Simulation summary

rhombohedral WTaTiB6 (R3m, no. 160); r²SCAN; net magnetic moment μ: 0.0 μ_B/atom
rhombohedral Y2GeI2 (R-3m, no. 166); rev-vdW-DF2; net magnetic moment μ: 0.0 μ_B/atom
(01-11)-oriented O1-lithium titanium disulfide surface; PBE; electron work function: 3.8 eV
orthorhombic CdBa2As2 (Pmmn, no. 59); HSE06; calculated minimum direct band gap: 0.99 eV
Al2GaInP4 film of thickness 1.4 µm and doping density 3 × 10^16 cm^-3; band-to-band tunnelling in the simulated diode, from HSE06-matched PBE bands (remark: an upper limit); log₁₀ tunnelling current density at breakdown: -20 A/cm²
cubic Sn3Ca (Pm-3m, no. 221), compare: mixture; PBEsol; V0 (PBEsol): 25.78 Å3/atom; PBEsol formation energy: -0.450 eV/atom; vs expt.: volume = 26.49 Å³/atom (diffraction), formation enthalpy = -180 kJ/mol
(1 1 1)-oriented titanium(IV) oxide-II surface; band alignment in G0W0 (on r2SCAN's bands); IP (G0W0): 8.56 eV; E_vac − E_CBM (G0W0, most stable face): 4.32 eV; vs expt.: TiO2 (anatase, I41/amd): ionisation energy = 7.3 eV (valence band maximum relative to vacuum); TiO2 (rutile, P42/mnm): electron affinity = 4 eV (single crystal, derived from Au barrier height, assuming effective mass 9 m0, Au Schottky barrier)
TlScS2 (P63/mmc), (11-20) surface, against: TiO2; r2SCAN+rVV10; IE (semilocal DFT): 4.27 eV; electron affinity at the semilocal level: 3.12 eV
NiSi2 on Si, type A, Co first, 1/3 P in plane 0, doped to 3 × 10²⁰ cm⁻³; LDA; electron SBH: 0.291 eV; work of separation: 2.62 J m-2; depth of the Fermi level EF inside the slab's energy bands: 0.00 eV; log10 of the p-type specific contact resistance: -8.98 Ω cm²
defect chalcopyrite cadmium aluminum selenide (I-4, no. 82); r²SCAN; calculated energy band gap: 2.6 eV; vs expt.: band gap = 3.08 eV (13 K, optical energy gap)
monoclinic Zn3Pb8F22 (P21/c, no. 14); r²SCAN; net magnetic moment μ: 0.0 μ_B/atom
Pt2SnSb (P-6m2); r²SCAN; density: 12.74 g/cm3; formation energy with respect to competing phases: -1 meV atom⁻¹; crystal binding energy relative to isolated atoms: 4.82 eV/atom; N(EF): 0.36 per eV per atom
(1 1 0)-oriented B2 ZnRh surface; r²SCAN; surface energy: 1.9 J m-2
BaBeS2 (P21/c); a learned potential; relative energy ΔE of the most stable other search candidate vs. this crystal (both optimised with a machine-learned potential alone): -5 meV atom⁻¹
(0 1 1)-oriented orthorhombic PtOsSi surface (Pnma, no. 62); r²SCAN; electron work function: 5.1 eV
tetragonal Fe2LaGe2 (I4/mmm, no. 139); r²SCAN; ΔEf: -0.4 eV/atom